RbKFe₂F₆ (#123); DFT (r2SCAN); magnetization M: 0.00 μ_B/atom
germanium dioxide (#20), (001) plane strained biaxially by +2%, remaining dimensions unchanged; HSE06@PBE; calculated energy gap: 5.29 eV [experimental value: unstrained GeO2 (rutile, P42/mnm): band gap 4.68 eV]
HfMoO₅ (#5), external pressure of 4 GPa; PET-MAD-S 1.6 (machine-learned potential); atomic volume: 11.9 Å^3/atom
CuPt-ordered InAlP2 (R3m); DFT-PBE; atomic volume: 23.5 Å^3/atom
SiSn (C222); DFT-PBE; atomic volume: 22.0 Å^3/atom
Ta₂NbVO₁₀ (#6), uniaxial strain ∥ [001]: +1.5%, transverse dimensions constant; SevenNet-l3i5 (machine-learned potential); strain-induced change in total energy: 2.772 meV per atom; σ_uniaxial (tensile > 0): 4.210 GPa
ruthenium monosilicide (#194); PET-OMat-S (machine-learned potential); E − E(P213): 231.5 meV per atom
Sr2HfTiO6 (P4/mmm), -1% uniaxial strain along [100]; DFT-PBEsol; electron effective mass: 0.60 m_e
Cd4Se3S (Pm-3m), +2% biaxial strain in the (001) plane; DFT-PBEsol; atomic volume: 22.1 Å^3/atom
rock-salt ZrN (Fm-3m); DFT-PBE; B_0: 253 GPa [experimental value: bulk modulus 216 GPa (single crystal, from measured single-crystal elastic constants)]
Hf₂PtCu (#123); SevenNet-l3i5 (machine-learned potential); shear modulus (VRH average): 31.28 GPa; aggregate Young's modulus Y (VRH): 87.77 GPa; elastic constant C11: 179.3 GPa; elastic constant C12: 135.0 GPa; elastic constant C13: 139.8 GPa; elastic constant C33: 167.4 GPa
CsTlF₂ (#123), with the lattice vectors of CsKF₂; DFT-PBE; calculated minimum direct band gap: 3.489 eV
orthorhombic PtSi (Pnma), -3.6% biaxial strain in the (001) plane; DFT-PBE; lattice parameter a: 5.455 Å; unit-cell edge length b: 3.495 Å; c-axis lattice parameter: 6.222 Å; volumetric mass density: 12.50 g/cm3; ⟨d_NN⟩: 2.423 Å; minimum first-shell distance around Si: 2.423 Å [experimental value: PtSi (Pnma): a = 5.61, b = 3.6, c = 5.95 Å (powder, X-ray diffraction, on the paper's own axes); unstrained PtSi (MnP type, Pnma): density 12.394 g/cm³ (X-ray density)]
PdCuSn₈ (#21); DFT-PBE; distance from Cu to its farthest first-shell neighbor: 2.823 Å
Sn₃SiC₄ (#215), (001) biaxial strain, ε = -2.4%; DFT-PBE; calculated minimum direct band gap: 1.662 eV
Cd₄S₃Se (#8), external pressure of 2 GPa; DFT-PBE; atomic volume: 26.1 Å^3/atom
zinc-blende tungsten mononitride; DFT-PBE; average DOS within approximately ±0.2 eV of the Fermi level: 0.916 states/eV per atom
Sb2Se2Te (R-3m); GLLB-SC; calculated energy gap: 0.49 eV
W₂Mo₂Se₃Te₅ (#156); DFT-PBE (remark: doubtful: it includes the strain energy of another functional's geometry); E_f: -0.29 eV/atom
InGaSSe, atomically thin sheet; WC (remark: doubtful); IP: 6.39 eV
MoMn (R-3m); DFT-PBE (remark: not the ground state); E_f: 0.34 eV/atom
SrCaHfTaO₆ (#82); DFT (r2SCAN); average DOS within approximately ±0.2 eV of the Fermi level: 0.242 states/eV per atom
SnSiO₄ (#3), (100) biaxial strain, ε = -1.6%; DFT-PBEsol; atomic volume: 13.7 Å^3/atom
SnSi₃O₈ (#12), (010) biaxial strain, ε = +1%; DFT-PBEsol; distance from O to its farthest first-shell neighbor: 2.004 Å; lattice strain Δd/d_0 of the (010) planes: -0.561 %